Simulation summary

CsVAt3 (space group P63/mmc); r2SCAN+rVV10; computed energy gap 2.01 eV
GdPtSi (space group #109), 155Gd Mössbauer spectroscopy; r²SCAN; Gd isomer shift relative to the SmPd3 source 0.49 mm/s; quadrupole coupling eQV_zz at the Gd site 1.13 mm/s; electric field gradient Vzz at Gd 2.58 ×10²¹ V/m²
Ca3HoSb3 (space group #9); r2SCAN+rVV10; shortest Ho–Sb bond length 3.06 Å; shortest Ca–Sb bond length 3.11 Å
ZnSb2O6 (space group P42/mnm); r²SCAN; mean atomic volume 11.3 Å^3/atom [experiment: volume = 11.19 Å³/atom (diffraction)]
Cs2TeI4Br2 (space group #139); r2SCAN+rVV10 shifted to the HSE06 gap; computed absorption onset relative to the band gap 0.44 eV; photon energy hν at the 10 per micron onset of direct absorption 2.36 eV; optical absorption coefficient for vertical transitions at a wavelength of 589 nm 0.00 per μm; theoretical maximum power conversion efficiency of a 0.5 μm thick solar cell from direct absorption 12.8 %
TaRuBe (space group #189); r²SCAN; DOS at the Fermi level (SOC included) 0.19 per eV per atom; E_coh (SOC) 6.36 eV atom⁻¹
ordered CaTe0.75S0.25 (space group #13); r2SCAN+rVV10; hole effective mass at 4° from the c* axis 0.35 m0; mh* along b 0.80 m0; hole effective mass at 4 degrees from the crystallographic a direction 0.82 m0
KAgGeF6 (space group P312); r2SCAN with spin–orbit coupling; valence-band spin splitting 0.00 meV; CB spin splitting 0.00 meV
Sr2Pt3Zn4 (space group #64); r²SCAN; Sr 4d partial density of states at the Fermi level per eV per Sr atom 0.50; Pt 5d partial density of states at the Fermi level per eV per Pt atom 0.18; Zn 3d partial density of states at the Fermi level per eV per Zn atom 0.008
HfZrP (space group #62); r²SCAN; average QTAIM atomic volume of Hf 17.2 Å3; average QTAIM atomic volume of Zr 16.4 Å3; average QTAIM atomic volume of P 21.6 Å3
La2Pd8Sb (space group #38); r²SCAN; free-carrier plasma energy without interband screening 3.00 eV; lowest principal unscreened plasma frequency 2.23 eV; plasmonic quality factor −ε1/ε2 at 633 nm 0.12; fraction of incident sunlight absorbed by an opaque specimen 42 %; luminous transmittance T_lum for a 10 nm thin film 23 %; energy width ΔE of the hyperbolic window 0.00 eV
Na2CuVF7 (space group #62); r2SCAN+U; E_above_hull 11 meV/atom; theoretical density 3.54 g/cc
Li7N2At (space group R3m); r²SCAN; E_above_hull 0.0 meV/atom; theoretical density 3.39 g/cc; ΔHf (incl. SOC) -0.590 eV atom⁻¹
Sc13Ni6In (space group #166); r²SCAN; L* (CIELAB colour) 79; CIELAB red-green coordinate a* 0.00; b* coordinate in CIELAB colour space 6; chroma C* 6
Y2PtGa (space group #11); r²SCAN; electric field gradient Vzz at Ga 6.05 ×10²¹ V/m²; asymmetry parameter η of the Ga EFG tensor 0.58; Ga quadrupolar coupling constant CQ (absolute value) 25.0 MHz; position of the highest-frequency peak in the gallium NQR spectrum 13.2 MHz
TlHg3Cl7 (space group #12); r2SCAN+rVV10; average QTAIM atomic volume of Tl 32.0 Å3; average QTAIM atomic volume of Hg 21.8 Å3; average QTAIM atomic volume of Cl 27.9 Å3
ZnTiSb2O6 (space group #6), 121Sb Mössbauer spectroscopy; r²SCAN; mean isomer shift δ with respect to InSb -4.85 mm/s
Sr3Pt8Bi (space group R3m); r²SCAN; electric field gradient Vzz at Bi 8.67 ×10²¹ V/m²; asymmetry parameter η of the Bi EFG tensor 0.00; Bi quadrupolar coupling constant CQ (absolute value) 88.5 MHz; position of the highest-frequency peak in the bismuth NQR spectrum 14.7 MHz
Bi5Zr2O12 (space group #12); HSE06; computed energy gap 0.55 eV
TaNbBeB (space group #38); r²SCAN; abs. cross section per particle volume (small sphere in water, 400–700 nm) 13 μm²/μm³; abs. cross section per particle volume (small sphere in water, 700–1350 nm) 6.0 μm²/μm³
CeCoGa (space group #12); r²SCAN; ΔEf -0.52 eV atom⁻¹
Zr2SiP3 (space group #115); r²SCAN; density of states at the Fermi energy 0.27 per eV per atom
Sn2SbAs (space group R3m); r2SCAN+rVV10; DOS at the Fermi level (SOC included) 0.40 per eV per atom
Rh8Sn (space group I4/mmm); r²SCAN; energy width ΔE of the hyperbolic window 0.00 eV; interband ε2 averaged over 800–2500 nm 87
Zr6PtIn2 (space group #189); r²SCAN; net magnetization 0.00 μB per atom
Nb3Rh2Ir (space group #123); r²SCAN; average QTAIM atomic volume of Nb 13.3 Å3; average QTAIM atomic volume of Rh 17.7 Å3; average QTAIM atomic volume of Ir 18.9 Å3
CuSnAsSe3 (space group #11); r2SCAN shifted to the HSE06 gap; n∞ 4.47; high-frequency dielectric constant ε∞ 20.0; index of refraction n for 589 nm light 4.98; birefringence in the long-wavelength limit 1.076; birefringence Δn at 589 nm 1.843; photon energy hν at the 1 per micron onset of direct absorption 0.84 eV
Ag7S5 (space group #12); r²SCAN; free-carrier plasma energy without interband screening 3.17 eV; lowest principal unscreened plasma frequency 1.16 eV; lowest-energy plasmon 15.59 eV; plasmonic quality factor −ε1/ε2 at 633 nm 0.35; fraction of incident sunlight absorbed by an opaque specimen 55 %; luminous transmittance T_lum for a 10 nm thin film 78 %
C6H16ClN (space group #159); r2SCAN with spin–orbit coupling; valence-band spin splitting 2 meV; CB spin splitting 0.00 meV
LaCrF6 (space group #166); r2SCAN+U shifted to the HSE06 gap; photon energy hν at the 1 per micron onset of direct absorption 6.00 eV; computed absorption onset relative to the band gap 0.23 eV; photon energy hν at the 10 per micron onset of direct absorption 8.27 eV; optical absorption coefficient for vertical transitions at a wavelength of 589 nm 0.00 per μm; theoretical maximum power conversion efficiency of a 0.5 μm thick solar cell from direct absorption 0.0 %
POF (space group P21); r2SCAN+rVV10; mh* along b 0.52 m0; mh* (3° from c) 1.3 m0; hole effective mass at 3° from the a* axis 30 m0
Hf4Cr2In5 (space group #10); r²SCAN; resistivity–mean free path product along the worst axis 59.5 ×10⁻¹⁶ Ω m²; transport spin polarisation -13 %